Computed values

crystal; space group; system; method; remark; result; experiment
Ni3In; I4/mmm; -; AM05; -; volume 12.4 Å³/atom; -
CdHg2ZnTe4; R3m; -; PET-OMat-S (machine-learned potential); -; formation energy -0.30 eV/atom; -
GeSi2; I-4m2; -3% biaxial strain in the (001) plane; r2SCAN; -; "lattice constant a 3.779 Å; lattice constant c 16.86 Å; density 3.552 g/cm³; mean distance to the nearest neighbour 2.349 Å; shortest distance from Ge to its first shell of neighbours 2.363 Å; longest distance from Ge to its first shell of neighbours 2.367 Å"; -
Pb6Se5Te; C2/m; -; PBEsol; -; "lowest optical phonon at the zone centre (negative if imaginary) 31.63 cm⁻¹; mean lattice thermal conductivity at 300 K 1.188 W/(m K); mean lattice thermal conductivity at 300 K with a single isotope of each element 1.190 W/(m K)"; -
ordered Sr0.75Ca0.25S; Pm-3m; -; HSE06; -; highest zone-centre vibration of the computed cell 232.6 cm⁻¹; -
CaCdAl8O14; C2; -; r2SCAN+D4; -; volume 12.2 Å³/atom; -
PdTe5; P-1; -; PBEsol; -; "density of states within about 0.4 eV of the Fermi level 0.494 states/eV per atom; highest zone-centre vibration of the computed cell 166.6 cm⁻¹"; -
CsAgSe; P4/nmm; -; r2SCANh; -; volume 30.8 Å³/atom; -
GaAlAsSb; Pmm2; at 3 GPa; PET-OMat-S (machine-learned potential); -; volume 25.5 Å³/atom; -
AlLaCu; P4/nmm; -; HSE06; -; volume 22.1 Å³/atom; -
IrCuAl4; R-3m; -; optB86b-vdW; -; density of states within about 0.2 eV of the Fermi level 0.338 states/eV per atom; -
Ba3V2O8; R-3m; -0.5% biaxial strain in the (0001) plane; BLYP; -; volume 16.9 Å³/atom; unstrained Ba3V2O8 (R-3m): volume 15.70 Å³/atom (diffraction)
ordered Sc0.5Al0.5N; P4/mmm; +2.4% biaxial strain in the (001) plane; HSE06; -; calculated band gap 1.90 eV; -
ordered K0.5Li0.5CuBr2; I222; -; PBEsol; -; lowest optical phonon at the zone centre (negative if imaginary) 28.67 cm⁻¹; -
Hg5S2Te3; I-4m2; -; HSE06; -; calculated band gap 0.00 eV; -
trigonal Se; P3121; -0.8% biaxial strain in the (11-20) plane; PBEsol+D3; doubtful: it relaxed to a cell whose proportions differ from the given one's by over 8%; "energy relative to the unstrained cell 1.034 meV/atom; mean in-plane stress, positive in tension -0.820 GPa"; -